Computed values

When NbP [I4_1md] (uniaxially strained by +1.6% along [110]) is calculated with DFT (r2SCAN), the lattice constant a is 3.363 Å, the lattice constant c is 11.37 Å, the density is 6.402 g/cm³, the mean distance to the nearest neighbour is 2.537 Å, the shortest distance from Nb to its first shell of neighbours is 2.537 Å and the longest distance from Nb to its first shell of neighbours is 2.573 Å. Experiment gives unstrained NbP (I41md) a = 3.332 Å. Experiment gives unstrained NbP (β, I41md) a density of 6.48 g/cm³. We ran r2SCAN+rVV10 on In8TeSSe6 [P3m1] and found that its lattice constant a is 4.037 Å, its lattice constant c is 33.90 Å, its density is 5.387 g/cm³ and its mean distance to the nearest neighbour is 2.654 Å. We ran DFT (PBE) on Cr2RhB2 [Pnnm] and found that its lattice constant a is 7.100 Å, its lattice constant b is 9.233 Å and its lattice constant c is 2.944 Å. We ran DFT (LDA) on gamma-TiH [P4_2/mmc] and found that its lattice constant a is 2.879 Å, its lattice constant c is 4.545 Å, its density is 4.309 g/cm³, its mean distance to the nearest neighbour is 1.834 Å, its shortest distance from Ti to its first shell of neighbours is 1.834 Å and its longest distance from Ti to its first shell of neighbours is 1.834 Å. When HfZrNbN3 [P3m1] (+2.4% biaxial strain in the (0001) plane) is calculated with DFT (r2SCAN), the lattice constant a is 3.269 Å, the lattice constant c is 7.604 Å, the density is 9.552 g/cm³, the mean distance to the nearest neighbour is 2.246 Å, the shortest distance from Hf to its first shell of neighbours is 2.223 Å and the longest distance from Hf to its first shell of neighbours is 2.280 Å. When SiGe [Pmna] (-2% equibiaxial strain in (001)) is calculated with DFT (r2SCAN), the lattice constant a is 3.847 Å, the lattice constant b is 7.693 Å, the lattice constant c is 5.625 Å, the density is 4.019 g/cm³, the mean distance to the nearest neighbour is 2.361 Å and the shortest distance from Si to its first shell of neighbours is 2.340 Å. We ran DFT (PBEsol) on Ti4Al2CN [P-3m1] (-1.5% equibiaxial strain in (0001)) and found that its lattice constant a is 2.959 Å, its lattice constant c is 13.68 Å, its density is 4.348 g/cm³, its mean distance to the nearest neighbour is 2.253 Å, its shortest distance from C to its first shell of neighbours is 2.067 Å and its longest distance from C to its first shell of neighbours is 2.067 Å. In the lab, unstrained Ti2AlC0.5N0.5 (alloy, hexagonal, P63/mmc) shows a density of 4.2 g/cm³ (polycrystal, experimental density). We ran PBE+U on Gd2Pt2Cd [P4/mbm] and found that its lattice constant a is 7.841 Å and its lattice constant c is 3.746 Å. We ran DFT (PBEsol) on Si2CGe [P3m1] (uniaxially strained by +2.25% along [1-100]) and found that its lattice constant a is 3.431 Å, its lattice constant c is 17.93 Å, its density is 3.890 g/cm³, its mean distance to the nearest neighbour is 2.051 Å, its shortest distance from Si to its first shell of neighbours is 1.892 Å and its longest distance from Si to its first shell of neighbours is 2.344 Å. When BaEuNi4P4 [C2/m] is calculated with DFT (PBEsol), the lattice constant a is 11.67 Å, the lattice constant b is 3.863 Å, the lattice constant c is 7.746 Å, the density is 6.527 g/cm³, the mean distance to the nearest neighbour is 2.399 Å and the β of the conventional cell is 109.2 °. When GeSiN2O [Cm] (-0.5% uniaxial strain along [100]) is calculated with DFT (PBE), the lattice constant a is 5.645 Å, the lattice constant b is 9.179 Å, the lattice constant c is 5.036 Å, the density is 3.684 g/cm³, the mean distance to the nearest neighbour is 1.720 Å and the shortest distance from N to its first shell of neighbours is 1.725 Å. We ran rev-vdW-DF2 on Ge4SSe2Te [Pm] (uniaxially strained by +1% along [100]) and found that its lattice constant a is 4.508 Å, its lattice constant b is 3.904 Å, its lattice constant c is 11.07 Å, its density is 5.183 g/cm³, its mean distance to the nearest neighbour is 2.557 Å and its shortest distance from S to its first shell of neighbours is 2.411 Å. We ran DFT (PBE) on Cr3SiP [Pnma] and found that its lattice constant a is 8.955 Å, its lattice constant b is 2.984 Å and its lattice constant c is 9.161 Å. When vacancy-ordered double perovskite Rb2PdI6 (uniaxially strained by +3% along [111]) is calculated with DFT (PBEsol), the lattice constant a is 11.11 Å, the density is 5.043 g/cm³, the mean distance to the nearest neighbour is 2.948 Å, the shortest distance from Rb to its first shell of neighbours is 3.880 Å, the longest distance from Rb to its first shell of neighbours is 3.987 Å and the mean transverse strain is -0.678 %. When unstrained Rb2PdI6 (Fm-3m) is measured, a = 11.185 Å (experimental value quoted from Schüpp et al.). We ran DFT (r2SCAN) on NbRuO4 [Cmmm] (-0.5% equibiaxial strain in (010)) and found that its lattice constant a is 6.476 Å, its lattice constant b is 6.621 Å, its lattice constant c is 3.110 Å, its density is 6.424 g/cm³, its mean distance to the nearest neighbour is 1.993 Å and its shortest distance from O to its first shell of neighbours is 1.976 Å. We ran DFT (PBE) on Ti3VO8 [P-4m2] (at a pressure of 5 GPa) and found that its lattice constant a is 3.766 Å, its lattice constant c is 9.422 Å, its density is 4.008 g/cm³, its mean distance to the nearest neighbour is 1.920 Å, its shortest distance from V to its first shell of neighbours is 1.909 Å and its longest distance from V to its first shell of neighbours is 1.934 Å.